{"compound": "KSnP", "space_group": "P3m1, no. 156", "method": "HSEsol", "V/N [Å³/atom]": 28.9}
{"compound": "NbNi2Si2", "space_group": "I4/mmm", "method": "r2SCAN", "density [g/cm^3]": 6.93, "E_compound − E_competing phases [meV/atom]": 43, "cohesive energy [eV per atom]": 5.61, "density of states at the Fermi level [per eV per atom]": 0.50}
{"compound": "scandium oxychloride", "space_group": "R-3m, no. 166", "method": "r²SCAN+rVV10", "V/N [Å³/atom]": 16.2}
{"compound": "LiEuSb", "space_group": "Pnma, no. 62", "method": "r²SCAN+rVV10", "density [g/cm^3]": 6.07, "E_compound − E_competing phases [meV/atom]": -69, "cohesive energy [eV per atom]": 3.39, "density of states at the Fermi level [per eV per atom]": 0.15}
{"compound": "MnSbSe2Br", "space_group": "Pnma, no. 62", "method": "r²SCAN+rVV10", "calculated VBM–CBM gap [eV]": 1.49}
{"compound": "TiFeCo2P2", "space_group": "I-42d, no. 122", "method": "r2SCAN", "V/N [Å³/atom]": 13.0}
{"compound": "Ni2(PO4)Cl", "space_group": "I41/amd, no. 141", "method": "r²SCAN+U", "density [g/cm^3]": 4.12}
{"compound": "YNiIn2", "space_group": "Cmcm, no. 63", "method": "r²SCAN+rVV10", "V/N [Å³/atom]": 20.3, "observed": "volume = 20.52 Å³/atom (diffraction)"}
{"compound": "SrMnTeO6", "space_group": "P312, no. 149", "method": "a Pourbaix diagram (r²SCAN+U, with tabulated energies of ions and oxides)", "maximum fraction of atoms other than O and H dissolved or released as gas at pH 0 between 1.23 and 1.8 V [%]": 100, "volume of oxygen-bearing solid products relative to the original volume at the maximum Pourbaix decomposition energy (pH 0, 1.23 to 1.8 V)": 0.0}
{"compound": "ScCr2VS6", "space_group": "R-3, no. 148", "method": "r²SCAN+rVV10", "E_form [eV per atom]": -1.38}
{"compound": "Li4P2Se6", "space_group": "P-31m, no. 162", "method": "r²SCAN+rVV10", "density [g/cm^3]": 3.88, "E_compound − E_competing phases [meV/atom]": -85, "cohesive energy [eV per atom]": 3.34}
{"compound": "CsNdMgTe3", "space_group": "Cmcm, no. 63", "method": "PBE", "remark": "4f levels left out", "calculated lowest direct bandgap [eV]": 1.77}